Ba₂Lu₂O₅ [P4/mmm], biaxially strained by +1.5% in the (001) plane
functional: r²SCAN
ε_⊥ (normal to the (001) plane): -1.267 %

RbKPdBr₄ [Pmmm], shear strain of +1.12% between the [001] and [100] directions
functional: GGA-PBEsol
energy difference ΔE with respect to the unstrained lattice: 0.088 meV/atom
σ_shear: 0.073 GPa

In₄GaAsSb₄ [R3m]
functional: BEEF-vdW
theoretical E_g: 0.00 eV

ZnNbPt₂ [P4/mmm]
functional: DFT-LDA
remark: doubtful
average band velocity magnitude at E_F: 6.159 10⁵ m/s

CaPdSiN [P4/nmm]
functional: HSE
theoretical E_g: 0.00 eV

V3Hg [Pm-3n]
functional: SevenNet-0 (machine-learned potential)
lowest zone-center optical phonon frequency (negative if imaginary): 54.11 cm^-1

palmierite-type Ba₃Nb₂O₈ [R3̄m], biaxially strained by -2.4% in the (0001) plane
functional: GGA-PBEsol
remark: without LO-TO splitting
highest-frequency Γ mode without LO–TO splitting: 852 cm^-1

ScGeSbTe₄ [R3m], biaxially strained by +1.5% in the (0001) plane
functional: optB86b-vdW
near-Fermi-level density of states (DOS, window half-width ≈ 0.2 eV): 0.109 states/eV per atom

L12 TiCo3 [Pm-3m], -1.5% biaxial strain in the (001) plane
functional: MEAM (force field)
remark: without LO-TO splitting
highest-frequency Γ mode without LO–TO splitting: 286 cm^-1

CaZnGa₂Al [I4̄m2], biaxially strained by -1.5% in the (001) plane
functional: PET-OMAD-S (machine-learned potential)
energy difference ΔE with respect to the unstrained lattice: 3.186 meV/atom
average in-plane stress (σ_xx + σ_yy)/2 (tensile > 0): -1.868 GPa

IrRh₂Zn [I4/mmm]
functional: LAK
average volume per atom: 14.4 Å³ per atom

Ge₄SSeTe₂ [R3m], at 1.5 GPa
functional: r²SCAN
volumetric change: -4.387 %

BaCd₂O₃ [Immm]
functional: HLE17
remark: doubtful
hole effective mass m_h* harmonically averaged over directions: 1.069 m0

Na₂NbO₃F [I4mm]
functional: vdW-DF3-opt1
theoretical E_g: 1.84 eV

L12 Ni₃Sn
functional: DFT-LDA
average volume per atom: 12.1 Å³ per atom
expt.: volume 13.03 Å³/atom (diffraction)

antiperovskite La₃AlC
functional: WC
near-Fermi-level density of states (DOS, window half-width ≈ 0.2 eV): 0.795 states/eV per atom

Cd5PbSe4Te2 [P3m1]
functional: r2SCAN-L
E_form: -0.59 eV atom⁻¹

Li₃AsSe₃S [Cm]
functional: BEEF-vdW
hole effective mass m_h* harmonically averaged over directions: 1.205 m0

Nb2AlN [P63/mmc]
functional: r2SCAN+rVV10
average volume per atom: 14.1 Å³ per atom

Gd₂BiO₂ [I4/mmm], biaxially strained by -2% in the (001) plane
functional: CHGNet 0.3.0 (machine-learned potential)
remark: without LO-TO splitting
highest-frequency Γ mode without LO–TO splitting: 465 cm^-1

Co₂FeSi [Fm3̄m], biaxially strained by +0.75% in the (001) plane
functional: GGA-PBEsol
near-Fermi-level density of states (DOS, window half-width ≈ 0.2 eV): 1.169 states/eV per atom
average band velocity magnitude at E_F: 2.158 10⁵ m/s
spin polarisation of the electronic states near the Fermi level: -68.30 %
maximum local spin moment: 2.727 Bohr magnetons
energy difference ΔE with respect to the unstrained lattice: 1.012 meV/atom
average in-plane stress (σ_xx + σ_yy)/2 (tensile > 0): 1.683 GPa
expt.: unstrained Co2FeSi (L2_1 full Heusler, Fm-3m): ordered moment 2.6 μB (for Fe, 300 K, XMCD at L2)

MgHgZn₃S₃Te₂ [Cm]
functional: HSE
average of the 4 shortest interatomic distances from the Mg site: 2.617 Å

BaCaAg4S4 [C2/m]
functional: PET-OMAD-S+D3(BJ) (machine-learned potential)
remark: without LO-TO splitting
highest-frequency Γ mode without LO–TO splitting: 298 cm^-1

HfNb₂Al [P4/mmm]
functional: HSE
E_form: -0.13 eV atom⁻¹

Cd₃ZnTe₃S [Pmm2], -1% strain applied along the [001] axis
functional: HSE
theoretical min. direct gap: 1.311 eV
energy difference ΔE with respect to the unstrained lattice: 0.274 meV/atom
applied uniaxial stress (σ > 0 for tension): -0.281 GPa

MgZnS₂ [Pna2₁], biaxially strained by +0.5% in the (001) plane
functional: GGA-PBEsol
remark: without LO-TO splitting
highest-frequency Γ mode without LO–TO splitting: 355 cm^-1

RbCdYCl₆ [P312]
functional: HSE
E_form: -2.04 eV atom⁻¹

Na₂TlPBr₆ [R3̄]
functional: HSE
theoretical E_g: 2.62 eV

Cd2Zn2STe2Se [Pm]
functional: r²SCAN
E_form: -0.65 eV atom⁻¹

KAsF6 [R-3], -3% uniaxial strain along [0001]
functional: HSE06+BSE
lowest direct exciton binding energy: 3.594 eV
lowest bright exciton energy: 5.803 eV
index of refraction n at a wavelength of 589 nm accounting for electron-hole attraction: 1.483

HfTi₃N₄ [Pmmm]
functional: PET-OMAD-S (machine-learned potential)
B_0: 247 GPa

InGa₅P₆ [Pmm2]
functional: B3PW91
theoretical E_g: 2.57 eV